DFT results

crystal, symmetry, system, functional, remark, result, experimental value
rhombohedral GaSbSTe₂, "R3m, No. 160", -, PET-OMat-S (machine-learned potential), without LO-TO splitting, highest zone-center phonon frequency 258 cm-1, -
orthorhombic ordered PdGe₀.₅Si₀.₅, "Pmn2₁, No. 31", +3% [010] uniaxial strain, GGA-PBE, -, "density of states within about 0.2 eV of the Fermi level 0.255 states/eV per atom; energy relative to the unstrained cell 4.564 meV/atom; uniaxial stress, positive in tension 2.987 GPa", -
zinc-blende GaAs, F-43m, +1.5% uniaxial strain along [110], MACE-MPA-0 (machine-learned potential), -, lowest optical phonon at the zone centre (negative if imaginary) 244.0 cm⁻¹, -
cubic AlN, "F4̄3m, No. 216", -, DFT-LDA, -, formation energy -1.7 eV/atom, "AlN (hexagonal, P63mc): formation enthalpy = -318 kJ/mol (298.15 K)"
monoclinic Sb₄As₃I₃, "Cm, No. 8", -, PBE+D3(BJ), -, volume 30 Å³/atom, -
InScS3, -, sheet, HSEsol, -, ionization energy 7.1 eV, -
hexagonal PrCu₃C₂, "P6/mmm, No. 191", -, LAK, -, spin polarisation near the Fermi level 37.94 %; largest spin moment on one atom 2.063 μB, -
orthorhombic KRbAu₂O₄, "Amm2, No. 38", under biaxial strain of -3% in the (001) plane, GGA-PBEsol, -, volume 20 Å³/atom, -
WNb2, P-3m1, -, DFT-LDA, -, density of states within about 0.2 eV of the Fermi level 0.829 states/eV per atom; mean Fermi velocity 5.394 10⁵ m/s, -
trigonal Cd₂Hg₂S₃Se, "P3m1, No. 156", under biaxial strain of -1% in the (101̄0) plane, Stillinger-Weber (force field), -, lowest optical phonon at the zone centre (negative if imaginary) 43.44 cm⁻¹, -
TaMoS2Se2, P-6m2, -, DFT-LDA, -, formation energy -1.0 eV/atom, -
tetragonal Si₄C₃Ge, "P4̄m2, No. 115", -, PET-OMat-S (machine-learned potential), -, formation energy 0.1 eV/atom, -
rhombohedral PbHgTe₂, "R3̄m, No. 166", at a pressure of 1 GPa, GGA-PBEsol, -, volume 29 Å³/atom, -
WS2, -, sheet, GGA-PBE, -, ionization energy 5.7 eV, -
ThSn2O6, P-31m, -, GGA-PBEsol, -, static dielectric constant 15, -
monoclinic TaW₂Mo, "P2/m, No. 10", +2% [010] uniaxial strain, r2SCAN meta-GGA, -, "density of states within about 0.2 eV of the Fermi level 0.357 states/eV per atom; mean Fermi velocity 7.799 10⁵ m/s; energy relative to the unstrained cell 6.149 meV/atom; uniaxial stress, positive in tension 6.143 GPa", -
NaVO2, R-3m, +1.5% biaxial strain in the (001) plane, GGA-PBEsol, not the ground state, strain normal to the (001) plane -1.007 %, -
Sb₈Se₆Te₅S, -, "two-dimensional structure, +1% equibiaxial in-plane strain", GGA-PBE, doubtful, electron affinity 4.0 eV, -
NiTe, -, sheet, WC, -, density of states within about 0.2 eV of the Fermi level 0.984 states/eV per atom, -
spinel MnCr₂S₄, -, -, DFT-LDA, not the ground state, net magnetic moment 1.6 μB/atom, "saturation moment per atom = 0.1857 μB (powder, 4.2 K, magnetisation)"
hexagonal ErZn₅, "P6/mmm, No. 191", "-1.5% [0001] uniaxial strain, lateral dimensions fixed", MACE-MPA-0 (machine-learned potential), -, "energy relative to the unstrained cell 2.065 meV/atom; uniaxial stress, positive in tension -2.721 GPa", -
tetragonal TaO₂H, "P4/mmm, No. 123", -, GGA-PBEsol, doubtful, hole mass (harmonic mean over directions) 1.732 m_e, -
monoclinic CoCu, "C2/m, No. 12", shear strain of +3.38% between the [001] and [010] directions, GGA-PBE, -, density of states within about 0.2 eV of the Fermi level 0.989 states/eV per atom; mean Fermi velocity 2.603 10⁵ m/s; spin polarisation near the Fermi level -65.51 %; largest spin moment on one atom 1.596 μB; energy relative to the unstrained cell 2.854 meV/atom; shear stress 2.308 GPa, -
trigonal SrCu₂Sb₂, "P3̄m1, No. 164", -, r2SCAN meta-GGA, -, volume 25 Å³/atom, -
orthorhombic Pb₂HfZrO₆, "Pmm2, No. 25", -, GGA-PBEsol, doubtful, hole mass (harmonic mean over directions) 0.564 m_e, -
rhombohedral ordered GaP₀.₄As₀.₆, "R3m, No. 160", under biaxial strain of -3% in the (0001) plane, GGA-PBEsol, -, volume 21 Å³/atom, -
tetragonal Ni₆SbSe₂, "I4mm, No. 107", -, MACE-MPA-0 (machine-learned potential), -, elastic constant C44 39.65 GPa, -
rhombohedral ordered GaP₀.₂As₀.₈, "R3m, No. 160", under biaxial strain of +0.5% in the (0001) plane, SevenNet-l3i5 (machine-learned potential), -, "energy relative to the unstrained cell 0.467 meV/atom; mean in-plane stress, positive in tension 0.645 GPa", -
orthorhombic Pb₃Zr₂TiO₉, "Amm2, No. 38", -, GGA-PBE, -, longest distance from Zr to its first shell of neighbours 2.285 Å, -
monoclinic AgPdNi₂Si₄, "Pm, No. 6", -, SevenNet-0 (machine-learned potential), doubtful: it relaxed to a cell whose proportions differ from the given one's by over 8%, shear modulus (Hill average) 31.76 GPa; Young's modulus (Hill average) 88.14 GPa, -
trigonal Ge₂Y₂Te₅, "P3̄m1, No. 164", under biaxial strain of +3% in the (0001) plane, HSE06@PBE, -, theoretical smallest direct gap 1.140 eV, -
hexagonal MoSSe, "P6₃mc, No. 186", -, LDA+SOC, -, theoretical smallest direct gap 1.528 eV, -